Simulation summary

Within r2SCAN, Ru4Pt2NiAl7 (P4mm) (at 8 GPa) is found to have a ΔV/V_0 of -3.452 %.
Within r2SCAN, IrPd2NiSi4 (Pm) is found to have a density of states within about 0.4 eV of the Fermi energy of 0.248 states/eV per atom.
GaAlNP (Pmm2) was studied in PBEsol (remark: without LO-TO splitting), where its highest-frequency Γ mode without LO–TO splitting equals 573 cm^-1.
wurtzite LiBr (P63mc) (-1.5% uniaxial strain along [1-100]) was studied in B3PW91, where its computed electronic band gap equals 6.63 eV. Measurements on unstrained LiBr (NaCl structure, Fm-3m) find a band gap of 7.6 eV.
Ba2BiTaSe6 (Fm-3m) was studied in HSE06@PBE, where its computed direct band gap equals 1.437 eV.
Within PBEsol, PbAs2O6 (P-31m) is found to have an elastic modulus C33 of 149.2 GPa, an elastic modulus C44 of 45.99 GPa, a Poisson's ratio (Voigt–Reuss–Hill average) of 0.297, a longitudinal wave velocity of the polycrystalline aggregate of 5.564 km/s, a speed of sound (shear waves, polycrystal) of 2.991 km/s and a Debye temperature from elastic constants of 425.2 K.
zirconium germanate (I-4m2) (+4.5% biaxial strain in the (110) plane, other dimensions held) was studied in LDA, where its computed electronic band gap equals 2.50 eV.
ZnNi2O4 (Fd-3m) was studied in LDA, where its density of states within about 0.4 eV of the Fermi energy equals 0.615 states/eV per atom, its spin polarisation of the electronic states near the Fermi level equals 63.41 % and its largest on-site spin moment equals 0.693 μ_B.
ZrO2 (P42/nmc) (+0.8% uniaxial strain along [100]) was studied in PBEsol (remark: without LO-TO splitting), where its highest-frequency Γ mode without LO–TO splitting equals 640 cm^-1. In experiments on unstrained ZrO2 (tetragonal, P42/nmc), the highest zone-centre phonon is 648 cm⁻¹ (powder, Raman spectroscopy).
Within PET-OMAD-S+D3(BJ) (machine-learned potential), Zr3Ge3N8 (P-6) is found to have a cell volume per atom of 14.3 Å³/atom.
BST50 (Cm) (+5.4% shear strain between [100] and [010]) was studied in SCAN, where its computed direct band gap equals 3.054 eV. In the lab, BaSrTi2O6 (alloy, Pm-3m) shows a smallest direct gap of 3.96 eV (film, optical transmittance).
Within PBE, CuGaAsCl (I212121) is found to have a lowest zone-center optical phonon frequency (negative if imaginary) of -38.34 cm^-1.